HfSnO4 in Pmn2_1, No. 31; HSEsol; theoretical band gap 2.74 eV
MgSc3Pt2 in P4/mmm; PET-MAD-S 1.6 (machine-learned potential); shear modulus (Hill average) 35.40 GPa; Young's modulus (Hill average) 92.98 GPa; elastic constant C11 128.9 GPa; elastic constant C12 82.98 GPa; elastic constant C13 66.14 GPa; elastic constant C33 87.25 GPa
SmYO2Br2 in Imma, No. 74; PBEsol; mean distance from Y to its 4 nearest neighbours 2.214 Å
LaFeCo2 in R-3m, No. 166; PBEsol; formation energy 0.00 eV per atom
TiNi2 in Cmcm, No. 63, +2% uniaxial strain parallel to [010]; r2SCAN; energy relative to the unstrained cell 2.219 meV/atom; uniaxial stress, positive in tension 3.035 GPa
Au5AgZn in P4/mmm, No. 123; PBEsol; formation energy -0.05 eV per atom
Ca2MgNSb in P4/mmm, No. 123; r2SCAN; lattice constant a 4.897 Å; lattice constant c 4.311 Å; density 3.860 g/cm³; mean distance to the nearest neighbour 2.494 Å
ZrTiSe2Te2 in P3m1, No. 156, +1% uniaxial strain parallel to [11-20]; LDA; density of states within about 0.2 eV of the Fermi level 0.349 states/eV per atom
RhPCl2 in P3m1, No. 156; rVV10; theoretical band gap 1.58 eV
Tl2Au4SbBi in Fmmm, No. 69; PBEsol (remark: without LO-TO splitting); highest zone-center phonon 121 cm⁻¹
magnesium chloride in P6_3mc, No. 186; HSE06+D3(BJ); theoretical band gap 7.07 eV; vs observed: MgCl2 (R-3m): band gap 7.5 eV (estimated from Cl K X-ray emission and absorption spectra)
NiAg8 in I4/mmm; r²SCAN+rVV10; volume 16.2 Å³ per atom
Y2AgCu in P4/mmm; PBEsol (remark: without LO-TO splitting); highest zone-center phonon 163 cm⁻¹
IrCuAl4 in I422, No. 97; LDA; density of states within about 0.2 eV of the Fermi level 0.376 states/eV per atom
Mg4AuTl in I422, No. 97; PET-OMat-S (machine-learned potential); elastic constant C44 9.65 GPa; Poisson's ratio (Hill average) 0.384; longitudinal speed of sound in a polycrystal 3.136 km/s; transverse speed of sound in a polycrystal 1.363 km/s; elastic Debye temperature 162.1 K
4H-zinc sulphide, -2.4% uniaxial strain parallel to [11-20]; AM05; theoretical smallest direct gap 2.138 eV; vs observed: unstrained ZnS (4H, P63mc): band gap 3.85 eV
ZrO2 in P42/nmc; PBEsol; elastic constant C44 34.29 GPa; highest zone-centre vibration of the computed cell 686.5 cm⁻¹; Poisson's ratio (Hill average) 0.322; longitudinal speed of sound in a polycrystal 6.908 km/s; transverse speed of sound in a polycrystal 3.538 km/s; elastic Debye temperature 529.0 K; vs observed: Poisson's ratio 0.31 (tetragonal, TZP ceramic); ZrO2 (phase not stated): longitudinal speed of sound 7020 m/s (ceramic, sample density 5.70 g/cm3), transverse speed of sound 3660 m/s (ceramic, sample density 5.70 g/cm3)
V4GePN2 in P-6m2, No. 187; PET-OMat-S (machine-learned potential); lowest optical phonon at the zone centre (negative if imaginary) 113.4 cm⁻¹
NaHgSbSe4 in I-4, No. 82; HSE12s; theoretical band gap 2.16 eV
Mg3SSe2 in Immm, No. 71; r2SCAN; bulk modulus 71 GPa
MgBe2P2 in P-3m1, No. 164, using the MgBe2As2 cell parameters; HSE06; theoretical smallest direct gap 3.390 eV
Sc2AuIn in P4/mmm, No. 123; PET-OMat-S (machine-learned potential); bulk modulus 79 GPa
LaPdZn2Al in Imm2, No. 44; LDA; volume 18.5 Å³ per atom
ordered Mg0.2Cd0.8Se in I-4m2, No. 119, using the MgCd4S5 cell parameters; PBEsol; theoretical smallest direct gap 1.104 eV